Simulation summary

Q: What does DFT-r2SCAN give for Zn_Co in SrY3Co (No. 166) (on 1 of 7 sublattice sites)?
A: The density of states within about 0.4 eV of the Fermi level is 1.196 states/eV per atom.

Q: What does MS0 give for TiZn6 (No. 166)?
A: The density of states within about 0.4 eV of the Fermi level is 0.419 states/eV per atom.

Q: What does N12-SX give for YPtAg2 (No. 139)?
A: The density of states within about 0.4 eV of the Fermi level is 0.242 states/eV per atom.

Q: What does DFT-PBEsol give for Ti_V in NiVO4 (No. 74) (on 1 of 6 sublattice sites) (remark: doubtful: the cell isn't fully relaxed)?
A: The density of states within about 0.4 eV of the Fermi level is 0.472 states/eV per atom, the spin polarisation near the Fermi level is 4.17 %, the net spin moment of the cell is 0.477 μB and the largest spin moment on one atom is 0.105 μB.

Q: What does AM05 give for V3Cr5 (No. 229)?
A: The density of states within about 0.4 eV of the Fermi level is 0.787 states/eV per atom.

Task: estimate the HSE06+D3(BJ) result for Bi_Hf (13-fold site) in Hf3Te2 (No. 139) (on 1 of 15 sublattice sites).
Answer: density of states within about 0.4 eV of the Fermi level 0.422 states/eV per atom

Q: What does r2SCAN+rVV10 give for Nb3In (No. 223)?
A: The density of states within about 0.4 eV of the Fermi level is 1.242 states/eV per atom.

Task: estimate the AM05 result for Ru_Ir in TiIrCoAl (No. 216) (on 1 of 8 sublattice sites).
Answer: density of states within about 0.4 eV of the Fermi level 0.533 states/eV per atom, spin polarisation near the Fermi level 35.69 %, net spin moment of the cell 7.06 μB and largest spin moment on one atom 0.873 μB

Task: estimate the HISS result for Ti4CoGe3 (No. 140).
Answer: density of states within about 0.4 eV of the Fermi level 0.475 states/eV per atom

Q: What does HSEsol give for P_As in La2Pt3As (No. 69) (on 1 of 6 sublattice sites)?
A: The density of states within about 0.4 eV of the Fermi level is 0.350 states/eV per atom.

Q: What does DFT-HSE06 give for Sb_Sn in La3RhAl3Sn2 (No. 157) (on 1 of 6 sublattice sites)?
A: The density of states within about 0.4 eV of the Fermi level is 0.357 states/eV per atom.

Task: estimate the r2SCAN+rVV10 result for O_F in cubic perovskite potassium trifluoroferrate(II) (dopant: O, 4.17%).
Answer: density of states within about 0.4 eV of the Fermi level 0.232 states/eV per atom, spin polarisation near the Fermi level -99.99 %, net spin moment of the cell 33 μB and largest spin moment on one atom 3.671 μB

Q: What does r2SCAN+SOC give for LaZnGa3 (No. 107)?
A: The density of states within about 0.4 eV of the Fermi level is 0.245 states/eV per atom.

Task: estimate the DFT-PBEsol result for Cu3Au-type MnPt3.
Answer: density of states within about 0.4 eV of the Fermi level 0.861 states/eV per atom and largest spin moment on one atom 3.778 μB
As measured, it has an ordered moment of 3.6 μB (for Mn, 77 K, neutron diffraction with magnetization).

Task: estimate the DFT (LDA) result for Nb_Si in A15 trichromium silicide (on 1 of 8 sublattice sites).
Answer: density of states within about 0.4 eV of the Fermi level 0.763 states/eV per atom

Task: estimate the r2SCAN+SOC result for Pb_Sb (site 2 of 2) in La8Sb5Te (No. 82) (on 1 of 10 sublattice sites).
Answer: density of states within about 0.4 eV of the Fermi level 0.915 states/eV per atom